Calculated properties

- ordered WSe₁.₅Te₀.₅ (P3m1), under biaxial strain of +1% in the (0001) plane, other dimensions fixed: DFT (r2SCAN) calculated min. direct gap 1.057 eV
- Y3AlO6 (R3): DFT (LDA) (remark: doubtful) hole conductivity effective mass (directional harmonic mean) 2.117 m₀
- Cr₄C₃N (Pm3̄m): DFT (r2SCAN) (remark: not the ground state; doubtful) formation energy per atom -0.14 eV per atom
- Co3PdSi4 (R3), +1.5% uniaxial strain along [0001]: SevenNet-l3i5 (machine-learned potential) atomic volume 11.8 Å3/atom
- tin nitride (I4̄3d): PET-OMat-S (machine-learned potential) hardness (Vickers, empirical estimate) 6.614 GPa [experiment: Sn3N4 (γ, spinel, Fd-3m): Vickers hardness = 11 GPa]
- BaSrNBr (R3m): DFT (PBEsol) a-axis lattice constant 3.988 Å, lattice parameter c 22.81 Å, mass per unit volume 5.055 g cm⁻³, mean nearest-neighbour (NN) spacing 2.813 Å
- ScBiO₃ (R32): DFT (PBE) CBM effective mass 2.49 m₀
- t-hafnium oxide, (001) plane strained biaxially by +2%: HSE06@PBE calculated min. direct gap 6.288 eV [experiment: unstrained HfO2 (phase not stated): smallest direct gap = 5.9 eV]
- Ti9Nb (P-6m2), -1.5% uniaxial strain along [0001]: DFT (PBEsol) atomic volume 16.7 Å3/atom
- MgMn5O7F (R3m): PBE+U largest local magnetic moment (spin contribution) 4.620 μB
- cadmium chloride (Pnnm), using the CaCl₂ cell parameters: SCAN calculated min. direct gap 2.603 eV [experiment: unstrained CdCl2 (R-3m): band gap = 6.4 eV (single crystal, near-normal-incidence reflectance)]
- NdMnGa₄ (Cmcm): DFT (PBE) atomic volume 18.8 Å3/atom
- Re2Mn4O9 (P-3c1): PBE+U largest local magnetic moment (spin contribution) 4.560 μB
- Ta2O5 (Cmmm), -1.2% biaxial strain in the (001) plane: DFT (LDA) atomic volume 13.1 Å3/atom [experiment: unstrained Ta2O5 (Pmmm): volume = 12.73 Å³/atom (diffraction)]
- ordered Zn₀.₅Cd₀.₅O (P4/mmm), (100) plane strained biaxially by +2.4%: DFT (PBEsol) atomic volume 11.8 Å3/atom
- Sb₃GaSe₄Te₂, two-dimensional crystal: HSE06@PBE calculated min. direct gap 0.947 eV
- NbCo₂Al (P4/mmm): DFT (PBE) DOS within ~0.2 eV of EF 0.489 states/eV per atom, average Fermi velocity 3.172 10⁵ m/s, DOS spin polarization near EF 49.92 %, largest local magnetic moment (spin contribution) 0.966 μB [experiment: NbCo2Al (Fm-3m): ordered moment = 0.67 μB (for Co)]
- Li2PdIn (F-43m), at 5 GPa: PET-OMat-S (machine-learned potential) atomic volume 15.3 Å3/atom
- NbWMoSi₆ (Fmm2): PET-MAD-S 1.6 (machine-learned potential) bulk modulus B 180 GPa
- ordered In₀.₅Ga₁.₅NAs (Pm), (001) plane strained biaxially by +2.25%: DFT (PBEsol) maximum first-shell bond length around gallium 2.082 Å, ε⊥ (normal to the (001) plane) -1.799 %
- 2H-aluminum phosphide: hybrid DFT (HSE06) calculated VBM–CBM gap 2.70 eV [experiment: AlP (zincblende, F-43m): band gap = 2.45 eV (298 K, indirect)]
- LaPt₄In (F4̄3m), (001) plane strained biaxially by +0.5%: PW91 DOS within ~0.2 eV of EF 0.457 states/eV per atom
- Hg₃Bi₂ (Pn3̄m): SevenNet-0 (machine-learned potential) elastic stiffness constant C11 26.17 GPa, elastic stiffness constant C12 21.30 GPa, elastic stiffness constant C44 -0.94 GPa
- AgIn (Pm), (001) plane strained biaxially by -0.8%: DFT (r2SCAN) atomic volume 20.8 Å3/atom
- MgCuZn₄O₆ (P3m1), under 4 GPa: DFT (PBE) total magnetic moment per atom 0.04 μB/atom
- Cu₃Cd₃P₄ (P4̄3m): DFT (PBEsol) formation energy per atom 0.12 eV per atom
- ScInSi2O7 (C2): SevenNet-0 (machine-learned potential) atomic volume 12.1 Å3/atom
- olivine LiFeAsO4 (Pnma): rSCAN (remark: not the ground state) total magnetic moment per atom 0.57 μB/atom
- Zn₇Se₂Te₅ (R3m), (0001) plane strained biaxially by -0.8%: DFT (PBE) ε⊥ (normal to the (0001) plane) 0.476 %
- Ni (Fm-3m): DFT (PBE) elastic stiffness constant C12 158.4 GPa, elastic stiffness constant C44 131.3 GPa, largest local magnetic moment (spin contribution) 0.662 μB, ν_VRH 0.293, aggregate compressional wave velocity VP 6.015 km/s, vt (polycrystal) 3.257 km/s [experiment: C12 = 147.3 GPa (single crystal, 293 K, adiabatic), C44 = 124.7 GPa (cubic, single crystal, 298 K), ordered moment = 0.62 μB (for Ni, neutron scattering), Poisson's ratio = 0.31 (polycrystal, 295 K), longitudinal speed of sound = 5600 m/s (298 K), transverse speed of sound = 3000 m/s (298 K)]
- ilmenite-type manganese metagermanate: hybrid DFT (HSE06) calculated min. direct gap 3.644 eV, largest local magnetic moment (spin contribution) 4.556 μB [experiment: ordered moment = 4.6 μB (for Mn, at 4.2 K, by neutron diffraction, on a powder)]
- LiAsCr₄O₈ (I4̄m2), (001) plane strained biaxially by -0.5%: DFT (PBEsol) calculated VBM–CBM gap 0.74 eV